Calculated properties

crystal  space group  functional  V/N [A^3/atom]  expt.
TiHfN2  No. 123  DFT-PBEsol  10.5  -
SnAgAu2  No. 187  DFT (LDA)  20.6  -
BaSrTi2O6  R3m  DFT-PBE  12.8  -
δ′-NbN  P63/mmc  DFT (r2SCAN)  10.7  volume 10.55 Å³/atom (diffraction)
CaC2-type LaC2  -  DFT-PBEsol  16.5  volume 16.95 Å³/atom (diffraction)
Ru2TaScSi2  No. 31  DFT (r2SCAN)  15.2  -
GaScN2  No. 156  PET-OMAD-S (machine-learned potential)  12.8  -
GaInSSe  No. 160  PET-MAD-S 1.6+D3(BJ) (machine-learned potential)  25.2  -